Calculated properties

r2SCAN meta-GGA run on calcite-type SrCO3 [R-3c] finished: shear modulus = 22 GPa, Young's modulus = 59 GPa [experimental value: SrCO3 (Pnma): shear modulus 31 GPa (Brillouin scattering)]
the study of a defect (r2SCAN, against HSE06's band edges) run on CuBSe2 [Pna2_1], hydrogen in an interstitial position finished: defect's formation energy in mid-gap, under the growth that favours it = 1.06 eV
r2SCAN meta-GGA run on CaPd3S4 [Pm-3n], neutral S vacancy, S-rich finished: defect formation energy = 2.6 eV
HSE06 hybrid DFT run on NaAg2Mg2Ga3S8 [Pc] finished: volume = 22 Å³ per atom
r2SCANh run on KGe2N3 [Cmc21] finished: net moment = 0.0 μB per atom
r2SCAN meta-GGA run on MnB13C [Ima2] finished: calculated band gap = 0.2 eV
r2SCAN meta-GGA run on MnRhTe4 [P2/m] finished: energy of formation = -0.4 eV per atom
r2SCAN meta-GGA run on lanthanum niobium nitride La3Nb2N6 [I4/mmm] finished: net moment = 0.0 μB per atom